With MACE-MPA-0+D3(BJ) (machine-learned potential), we obtain for AlGa₃GeAs₂Se in Cm a volume of 23.2 Å³/atom. With r²SCAN+SOC, we obtain for Rb2MnF4 in I4/mmm (remark: not the ground state) a largest spin moment on one atom of 4.616 μB and a largest orbital moment on one atom, in size of 0.000 μB. Calculations on Ti₃Mo₅ in P4mm with r²SCAN (remark: doubtful) yield a density of states within about 0.2 eV of the Fermi level of 0.914 states/eV per atom. Calculations on Na₃MoO₃F₃ in R3 (under biaxial strain of -1.5% in the (0001) plane) with PBEsol yield an energy relative to the unstrained cell of 1.852 meV/atom and a mean in-plane stress, positive in tension of -1.510 GPa. With r²SCAN, we obtain for Ac₂NOCl in I4̄m2 a calculated band gap of 1.37 eV. Calculations on La3As2Bi in P-3m1 with PBEsol yield a bulk modulus of 64 GPa. Calculations on Ca₃V₂O₈ in C2/m with r²SCAN yield a volume of 12.9 Å³/atom. With vdW-DF-cx, we obtain for Sc3GaN4 in Pmmm (+1.6% biaxial strain in the (010) plane) a calculated band gap of 0.48 eV. Calculations on InAl4N4Sb in R3m with PBEsol yield a density of states within about 0.2 eV of the Fermi level of 0.097 states/eV per atom. Calculations on BaMgCdGe₂ in F222 with PBEsol yield a density of 5.778 g/cm³, a mean distance to the nearest neighbour of 2.840 Å, a mean distance from Mg to its 4 nearest neighbours of 2.779 Å and a mean distance from Cd to its 4 nearest neighbours of 2.779 Å. With rev-vdW-DF2, we obtain for K2NaN9 in C2/m (remark: doubtful: it includes the strain energy of another functional's geometry) an energy of mixing from KN3 and NaN3 in the R-3m structure of 4.634 meV/atom. Calculations on Ta₁₀NiPt in C2/m with MACE-MPA-0 (machine-learned potential) yield a bulk modulus of 209 GPa. With PET-OMat-S+D3(BJ) (machine-learned potential), we obtain for AlN in P6₃/mmc a mean lattice thermal conductivity at 300 K of 52.27 W/(m K), a lattice thermal conductivity across the c axis at 300 K of 39.76 W/(m K), a lattice thermal conductivity along the c axis at 300 K of 77.28 W/(m K) and a mean lattice thermal conductivity at 300 K with a single isotope of each element of 52.30 W/(m K). As measured, AlN (P63mc) has a thermal conductivity of 285 W/(m K) (295 K) and a thermal conductivity of 260 W/(m K) (substrate ceramic). As measured, AlN (wurtzite, P63mc) has a thermal conductivity of 180 W/(m K) (ceramic). Calculations on SrSO₄ in I4₁/amd with r²SCAN (remark: without LO-TO splitting) yield a highest zone-center phonon frequency of 1106 cm-1. In experiments on SrSO4 (Pnma), the highest zone-centre phonon is 1190 cm⁻¹ (295 K, Raman spectroscopy). Calculations on CoIr₃Pt₈ in C2/m with PBEsol yield a net magnetic moment of 0.28 μB/atom. Calculations on CaCd₂Ag₂ in I4/mmm (at the lattice parameters of CaAu₂Ag₂) with PBEsol yield a resistivity times mean free path, ρλ (along c) of 10.08 10⁻¹⁶ Ω m². With r²SCAN+D3(BJ), we obtain for Sr₂GaAl in R3m (remark: doubtful: differences from other cells or methods may come from unequal k-meshes, smearings or other settings) a lowest optical phonon at the zone centre (negative if imaginary) of 76.11 cm⁻¹. With r²SCAN, we obtain for CaPtGe in Imm2 a lattice constant a of 4.336 Å, a lattice constant b of 7.321 Å, a lattice constant c of 7.475 Å, a density of 8.615 g/cm³, a mean distance to the nearest neighbour of 2.696 Å and a shortest distance from Pt to its first shell of neighbours of 2.528 Å. Calculations on Sc₃Al in I4/mmm (at the lattice parameters of Sc₃Ga) with LDA yield a density of states within about 0.2 eV of the Fermi level of 1.178 states/eV per atom and a mean Fermi velocity of 2.111 10⁵ m/s. Calculations on Mg₂SnGeN₄ in I4̄ with HSE06 yield a calculated smallest direct gap of 3.005 eV, a hole mass (harmonic mean over directions) of 0.542 m_e, a shear modulus (Hill average) of 77.33 GPa, a Young's modulus (Hill average) of 198.1 GPa, an elastic constant C11 of 215.4 GPa and an elastic constant C12 of 107.9 GPa. With r²SCAN+SOC, we obtain for Sc₆YN₇ in I4/mmm a calculated band gap of 0.27 eV. With SevenNet-l3i5 (machine-learned potential), we obtain for Nb₂B in R3m (at the lattice parameters of Zr₂B) a lowest optical phonon at the zone centre (negative if imaginary) of 48.71 cm⁻¹. With HSE06, we obtain for Li4AgCl5 in R3m (-2% uniaxial strain along [1-100]) a calculated smallest direct gap of 4.205 eV. Calculations on Sc₃AsS₂ in Immm with HSE06 yield a formation energy of -1.91 eV/atom.